Simulation summary

| crystal | symmetry | system | observed | theory | remark | result |
|---|---|---|---|---|---|---|
| rhombohedral La2TiFeO6 | R-3, No. 148 | +2% equibiaxial strain in (0001) | - | MS2 | - | magnetic moment per atom 0.4 μB/atom |
| rhombohedral ordered Hg0.5Zn0.5Se0.5Te0.5 | R3m, No. 160 | - | - | PET-MAD-S 1.6 (machine-learned potential) | - | VRH shear modulus G 17.27 GPa; E_Hill 46.00 GPa; C11 66.89 GPa; C12 30.07 GPa; C13 32.86 GPa; C33 88.70 GPa |
| AgTlTe2 | I-4m2 | - | volume = 29.23 Å³/atom (diffraction) | PET-MAD-S 1.6 (machine-learned potential) | - | average volume per atom 29 A^3/atom |
| tetragonal CoIr2Si6 | I4/mmm, No. 139 | - | - | DFT-PBE | - | K_0 174 GPa |
| orthorhombic WMoIrPt | Pmm2, No. 25 | - | - | DFT (r2SCAN) | - | formation enthalpy -0.3 eV/atom |
| rhombohedral TiBiAl2O6 | R3, No. 146 | - | - | HSEsol | - | largest atomic spin magnetic moment 0.896 Bohr magnetons |
| trigonal W2MoS4Se2 | P3m1, No. 156 | -2% uniaxial deformation along [0001] | - | PBE+D3(BJ) | - | mean lateral strain ε_lat 0.131 % |
| orthorhombic Cs2ZnS2 | Ibam, No. 72 | +3% equibiaxial strain in (001) | - | DFT (LDA) | - | length of lattice vector a 7.203 Å; b 13.92 Å; c-axis lattice parameter 6.144 Å; crystal density 4.261 g/cm3; average distance from each atom to its closest neighbor 2.754 Å; shortest Cs–neighbor distance in the first coordination shell 3.362 Å |
| chalcopyrite CdSnP2 | I-42d | on the lattice of CdSnAs2 | unstrained CdSnP2 (chalcopyrite, I-42d): Debye temperature = 264 K | DFT (LDA) | doubtful | C44 37.88 GPa; isotropic Poisson ratio (VRH) 0.191; polycrystalline longitudinal sound velocity 4.191 km/s; transverse elastic wave velocity in the polycrystal 2.590 km/s; Debye temperature (elastic) 282.9 K |
| rhombohedral Ca2SiCO6 | R32, No. 155 | - | - | r2SCAN+D3(BJ) | - | computed minimum direct band gap 4.560 eV |
| PbZnTe2 | R-3m | - | - | PET-OMAD-S (machine-learned potential) | - | formation enthalpy -0.3 eV/atom |
| tetragonal yttrium nickel borocarbide | I4/mmm, No. 139 | P = 10 GPa | - | DFT-PBE | - | volume change -4.758 % |
| monoclinic HfGeSi4N8 | Pm, No. 6 | -1.2% equibiaxial strain in (001) | - | GFN1-xTB (tight binding) | - | average volume per atom 12 A^3/atom |
| cubic NaLiO | F-43m, No. 216 | - | - | PBE0@PBE | - | computed minimum direct band gap 5.132 eV |
| rhombohedral ordered InTe0.5Se0.5 | R3m, No. 160 | - | - | DFT (LDA) | doubtful | VRH shear modulus G 14.19 GPa; E_Hill 36.40 GPa; C11 63.69 GPa; C12 20.62 GPa; C13 15.80 GPa; C33 33.31 GPa |
| monoclinic CoCrSi2 | P2_1, No. 4 | - | - | MACE-MPA-0 (machine-learned potential) | - | average volume per atom 12 A^3/atom |
| BaSrZrTiO6 | Pmm2 | +3% biaxial strain in the (001) plane | - | rSCAN | - | effective mass of electrons 1.69 mₑ |
| ordered Ta0.5Nb0.5SSe | - | sheet, in-plane ε_xx = ε_yy = +1.6% | - | DFT (r2SCAN) | - | DOS near E_F (about ±0.2 eV) 0.502 states/eV per atom |
| hexagonal MoReSe4 | P-6m2, No. 187 | - | - | DFT (r2SCAN) | - | DOS near E_F (about ±0.2 eV) 0.534 states/eV per atom |
| TaSbO5 | Pm | - | - | GW (G₀W₀@PBE) | - | computed band-gap energy 3.3 eV |
| B2Nb2SO7 | Cm | -3% biaxial strain in the (010) plane, other dimensions held | - | DFT-PBEsol | doubtful | effective mass of electrons 2.96 mₑ |
| Mg5LaY4 | P4/mmm | - | - | DFT-PBEsol | - | DOS near E_F (about ±0.2 eV) 1.224 states/eV per atom |
| orthorhombic Ag2Cu2Al | Immm, No. 71 | - | - | DFT-PBE | - | DOS near E_F (about ±0.2 eV) 0.283 states/eV per atom |
| tetragonal ordered InAs0.5P0.5 | P-4m2, No. 115 | - | - | PBE+D3(BJ) | - | average volume per atom 27 A^3/atom |